## marcasite-type ruthenium ditelluride in Pnnm
GGA-PBE results
V/N: 23.2 Å³/atom
experimental value: volume 22.66 Å³/atom (diffraction)

## Co1 Hf1 Ni1 Si2 in I4̄m2
GGA-PBEsol results
formation energy from the elements: -0.80 eV atom⁻¹

## As1 Pt1 Sr1 in P6₃/mmc, Va(Pt)⁰, 24-atom cell
r²SCAN results
average nearest-neighbor outward relaxation at the defect site: 0.068 Å
maximum host-atom displacement Δr_max: 0.068 Å

## As1 In3 Sb2(112̄0) slab in P3̄m1, 4.1 Å film
GGA-PBEsol results
surface energy σ: 0.39 J m⁻²

## Al3 As6 B1 Ga2 in P31m
GGA-PBEsol results
ρ: 4.472 g/cm³
mean nearest-neighbor separation: 2.294 Å
lattice parameter along the a axis: 6.737 Å
unit-cell edge length c: 6.432 Å
average distance d_avg from Ga to the 4 nearest atoms: 2.493 Å
average distance d_avg from B to the 4 nearest atoms: 2.112 Å

## B1 N1 S2 Ti4 in P3̄m1, As(N), 1 in 4
MACE-MPA-0 (machine-learned potential) results
substitution energy E_sub: 3.11 eV

## Al1 Ga1 S2 Se1 in Cm
GGA-PBEsol results
electron effective mass m*: 0.57 m₀

## Se4 Sn1 W1 in Imma
PET-OMAD-S (machine-learned potential) results
V/N: 25.1 Å³/atom

## Ge1 N8 Si3 Zn4 in P1, Va(Zn)⁰ (site 1 of 4), 32-atom cell, from the pure elements
GGA-PBEsol results
defect formation enthalpy ΔHf: 5.06 eV

## silver(I) nitrite in Imm2, sheet, 2 layers
PBE+D3(BJ) results
mean nearest-neighbor separation: 1.469 Å
geometric thickness (center to center of the outermost atoms): 6.048 Å
average interlayer spacing: 3.654 Å

## Sc3Ta3Ga2N2 in Amm2
GGA-PBEsol results
ρ: 9.320 g/cm³
mean nearest-neighbor separation: 2.281 Å
lattice parameter along the a axis: 8.494 Å
b-axis length: 3.268 Å
unit-cell edge length c: 10.85 Å
average distance d_avg from Ga to the 8 nearest atoms: 2.756 Å

## Ge5 Si4 Sn1 in Cm, Sb(Si) (site 4 of 4), 1 in 12
GGA-PBEsol results
lattice parameter along the a axis: 6.995 Å
b-axis length: 4.042 Å
unit-cell edge length c: 16.58 Å
mean distance between the dopant and its 4 nearest neighbours: 2.658 Å
relative change in volume per atom: 2.062 %

## Nb1 Si4 Ti1(100) slab in Pmma, 5.4 Å film
r²SCAN results
work function: 4.60 eV

## Ta2O5 in Pmmn, (010) surface, 6.5 Å film
GGA-PBEsol results
ionization potential: 5.65 eV

## Ag1 Co1 V1 in Imm2
GGA-PBE results
remark: doubtful
average DOS within approximately ±0.2 eV of the Fermi level: 1.021 states/eV per atom
avg. Fermi velocity vF: 1.786 10⁵ m/s

## RuVO4 in Cmmm
GGA-PBEsol results
V/N: 9.9 Å³/atom

## Al2 Nb1 Ni1(100) slab in I4̄m2, 3.8 Å film
GGA-PBE results
work function: 3.94 eV

## Ge1 O2 Sn1 in P4/nmm, Va(O)⁰ (next to 4 Ge), 32-atom cell, from the pure elements
rev-vdW-DF2 results
defect formation enthalpy ΔHf: 4.19 eV

## Al1 Li1 Ni4 Se8 in I4̄m2, Se(Ni)⁰, 28-atom cell, from the pure elements
MACE-MPA-0 (machine-learned potential) results
defect formation enthalpy ΔHf: 1.63 eV

## rock-salt HfN in Fm-3m, neutral N interstitial, 32-atom cell, Hf-rich
PET-MAD-S 1.6 (machine-learned potential) results
defect formation enthalpy ΔHf: 6.92 eV

## Al1 Mg1(001) slab in P2/m, 22.7 Å film
GGA-PBEsol results
surface energy σ: 0.66 J m⁻²

## B2 ScCd(110) slab, 14.8 Å film
GGA-PBEsol results
surface energy σ: 1.29 J m⁻²

## Al2 Co1 Cu1 in P4/mmm, Al(Cu)⁰, 32-atom cell, from the pure elements
PW91 results
remark: doubtful: it includes the strain energy of another functional's geometry
defect formation enthalpy ΔHf: 0.90 eV

## zinc silicon nitride in P3m1, Mg(Zn), 1 in 9
GGA-PBE results
lattice parameter along the a axis: 3.074 Å
unit-cell edge length c: 5.279 Å
mean distance between the dopant and its 4 nearest neighbours: 2.012 Å
relative change in volume per atom: 0.245 %

## Ge1 O4 Sn1 in Pnc2
LDA results
remark: doubtful: it includes the strain energy of another functional's geometry
E_mix (ref. SnO₂ and GeO₂, both Pbcn): 35.61 meV/atom

## wurtzite cadmium(II) telluride(101̄0) slab, 16.1 Å film
GGA-PBE results
conduction band minimum below the vacuum level: 4.22 eV
experimental value: CdTe (cubic, F-43m): electron affinity 4.28 eV

## Ti2CN in R-3m, (10-10) surface, 5.2 Å film
GGA-PBEsol results
work function: 4.05 eV

## In1 N4 Sc1 Y2(100) slab in I4̄m2, 7.2 Å film
GGA-PBE results
conduction band minimum below the vacuum level: 2.62 eV

## Ba1 Hg1 in Pm3̄m
GGA-PBE results
average DOS within approximately ±0.4 eV of the Fermi level: 0.791 states/eV per atom

## Br1 Cs4 P1 in R3̄m
PET-OMat-S (machine-learned potential) results
formation energy from the elements: -0.74 eV atom⁻¹

## Ba2ZrTiO6 in P4mm, Y substituting for Ba, 1 in 6
LDA results
lattice parameter along the a axis: 5.656 Å
unit-cell edge length c: 4.110 Å
relative change in volume per atom: -1.256 %

## N2 Ta1 V1 in Imm2
GGA-PBEsol results
remark: doubtful
average DOS within approximately ±0.2 eV of the Fermi level: 0.092 states/eV per atom